tetragonal Sr$_{2}$InTaO$_{6}$ [I4/m, No. 87] | HSE06 | V/N 13 Å³ per atom; vs experimental value: volume 13.68 Å³/atom (diffraction)